Simulation summary

| Compound | Space group | Functional | Result | observed |
|---|---|---|---|---|
| KAg2I3 | R3m | HSEsol | calculated electronic band gap 1.44 eV | - |
| K2Ni3F12 | R-3m | r2SCAN+U | calculated E$_{g}$ (direct) 1.99 eV | - |
| RbZn$_{4}$Sb$_{3}$ | R$\bar{3}$m | GGA-PBE | calculated electronic band gap 0.00 eV | - |
| Th$_{2}$AsN$_{2}$ | C2/m | r²SCAN | enthalpy of formation -1.75 eV/atom | - |
| Pd$_{3}$Tl$_{2}$TeS | R3m | r²SCAN | net magnetic moment μ 0.00 Bohr magnetons per atom | - |
| Cs2NaLuCl6 double perovskite | Fm-3m | PBE0 | enthalpy of formation -2.31 eV/atom | formation enthalpy -2390 kJ/mol, or -2.48 eV/atom (ideal cryolite (elpasolite), cubic, single crystal, 298 K, solution calorimetry with thermochemical cycle) |
| strontium monoaluminate (SrAl$_{2}$O$_{4}$) | P6$_{3}$22 | GGA-PBE | density ρ 3.39 g/cm3; energy above the convex hull of competing phases 46 meV/atom; cohesive energy (E$_{coh}$) 5.99 eV/atom | - |
| TlTaF6 | R-3m | r²SCAN | density ρ 6.12 g/cm3; energy above the convex hull of competing phases 6 meV/atom; cohesive energy (E$_{coh}$) 5.12 eV/atom | - |